crystal, space group, case, method, result, experiment
Li3 N2 Y1, Ia-3, -, r²SCAN, bulk modulus 86 GPa, -
Na4Pd2O, Pmma, (001) surface, r²SCAN, surface energy 0.4 J/m2, -
La1 O1 Se1, P-3m1, -, r²SCAN+rVV10, energy of formation -2.6 eV/atom, -
La1 Ni4 Pd8, I4/mmm, -, r²SCAN, energy of formation -0.3 eV/atom, -
Pt1 Se1 Sn1, Pca2₁, "gap: HSE06, wavelength: 589, thickness: 500", "an independent-particle absorption spectrum (r²SCAN+rVV10, shifted to HSE06's gap)", theoretical height of the onset of absorption above the band gap 0.57 eV; refractive index at 589 nm 4.90; birefringence at 589 nm 0.210, -
In6Ga4Te25, C2/m, -, r²SCAN+rVV10, volume 34 Å³/atom, -
NaCl-type SnTe, -, -, HSE, theoretical least direct gap 0.17 eV, band gap 0.2 eV
F1 O2 Y1 Zn1, R3m, -, r²SCAN, density 5.18 g/cm³; energy above competing phases 152 meV/atom; cohesive energy 5.46 eV/atom, -